First-principles data

hexagonal GeSb4Te7
functional: r2SCAN0
calculated widest gap near the Fermi level: 0.967 eV
calculated gap between filled and empty levels: 0.967 eV
lab value: GeSb4Te7 (amorphous): optical gap = 0.5 eV (film, optical transmission)

La3Ir8In in R3m
functional: r2SCAN
density of states within about 0.4 eV of the Fermi level: 0.910 states/eV per atom

As2Np in P4/nmm, No. 129, V_Np⁰ center, 24-site supercell
functional: PBEsol
mean outward shift of the defect site's first shell of neighbours: -0.042 Å
largest shift of a host atom: 0.066 Å

Bi3InS6 (010) surface in P21/m, No. 11, film thickness 8.0 Å
functional: LDA
electron affinity: 4.39 eV

Al3AuY4 in P4/mmm, No. 123, V_Y⁰ center (14-fold site), 32-site supercell
functional: HSE06
density of states within about 0.4 eV of the Fermi level: 0.411 states/eV per atom

LiLuSSe in P1, No. 1
functional: HSE06
bulk modulus: 48 GPa

Sc4AgCu2Ga in R-3m
functional: PBEsol
remark: without LO-TO splitting
highest zone-center phonon: 227 cm⁻¹

Mg2N3Ta in C2/m, No. 12
functional: r2SCAN+rVV10
calculated band gap: 1.52 eV

CNbTi (11-20) surface in R3m, No. 160, film thickness 7.7 Å
functional: WC
work function: 3.32 eV

MgSc2B6 in P6/mmm, (10-10) surface, 4.7 Å film
functional: HSE06
calculated band gap: 0.00 eV

O6ReSr2Zn in I4/m, No. 87
functional: r2SCAN
volume: 12.5 Å³ per atom
lab value: volume = 12.46 Å³/atom (diffraction)

polar orthorhombic O2Zr, Ca_Zr center, with 12.5% calcium
functional: TASK
net spin moment of the cell: 2 μB
largest spin moment on one atom: 0.455 μB